Computed values

With r2SCAN, we obtain for Zn<sub>2</sub>SiO<sub>4</sub> (#164) a lattice constant a of 5.956 Å, a lattice constant c of 4.842 Å, a density of 4.975 g/cm³ and a mean distance to the nearest neighbour of 1.774 Å. In the lab, Zn2SiO4 (willemite, R-3) shows a density of 3.9 g/cm³.

Calculations on Si<sub>5</sub>C<sub>3</sub> (#38) with TM yield a density of states within about 0.2 eV of the Fermi level of 0.225 states/eV per atom.

With PBEsol, we obtain for barium palladium arsenide (BaPdAs<sub>2</sub>) (#63) (keeping the BaPdSb<sub>2</sub> lattice) a mean distance to the nearest neighbour of 2.915 Å and a mean distance from the As site to its first shell of neighbours of 2.732 Å.

With HSE06, we obtain for InZrCu4 (F-43m) a bulk modulus of 124 GPa.

With r2SCAN-L, we obtain for intermetallic PtPdZn (#107) a volume of 14.7 Å³/atom.

With mBJ, we obtain for HfZrN<sub>2</sub>O (#107) (under uniaxial strain of +1.5% in the [110] direction, other dimensions fixed) a computed band gap of 2.58 eV.

With HSE06, we obtain for intermetallic CaRh<sub>3</sub>Sn<sub>2</sub> (#183) (remark: doubtful) a density of states within about 0.2 eV of the Fermi level of 0.267 states/eV per atom.

With optB86b-vdW, we obtain for tin sulfide (SnS) (#62) a volume of 24.3 Å³/atom. Experimentally, SnS (Pnma) has a volume of 24.19 Å³/atom (diffraction).

Calculations on Ba<sub>2</sub>AuO<sub>2</sub>Cl (#166) (+2% biaxial strain parallel to (11-20), zero out-of-plane strain) with r2SCAN (remark: without LO-TO splitting) yield a highest zone-center phonon frequency of 577 cm-1.

Calculations on intermetallic ScPt<sub>2</sub>Zn<sub>3</sub> (#191) ((0001) biaxial strain, ε = +1%) with HSE06 (remark: without LO-TO splitting) yield a highest zone-center phonon frequency of 283 cm-1.

With HSE06, we obtain for Pb2TiHfO6 (P4mm) a computed band gap of 2.94 eV.

Calculations on ordered Cs<sub>0.5</sub>Rb<sub>0.5</sub>AuH<sub>3</sub> (#119) with HISS yield a computed band gap of 3.82 eV.

With HSE06, we obtain for intermetallic W<sub>4</sub>CuAgAl<sub>6</sub> (#12) a volume of 15.0 Å³/atom.

With PET-OMAD-S (machine-learned potential), we obtain for Au3BiTe4 (C2/m) a formation energy of -0.06 eV/atom.

Calculations on PbAg2SiS2Se2 (#5) with PBEsol yield a hole mass (harmonic mean over directions) of 0.526 m_e, a shear modulus (Hill average) of 13.32 GPa, a Young's modulus (Hill average) of 36.24 GPa, a Poisson's ratio (Hill average) of 0.360 and a longitudinal speed of sound in a polycrystal of 3.152 km/s.

With vdW-DF3-opt1, we obtain for Sn<sub>4</sub>Ge<sub>3</sub>PbSi<sub>2</sub> (#160) (remark: doubtful: it includes the strain energy of another functional's geometry) an energy of mixing from Sn4Ge3Si3 and Sn4Ge3Pb3 in the R3m structure of 35.02 meV/atom.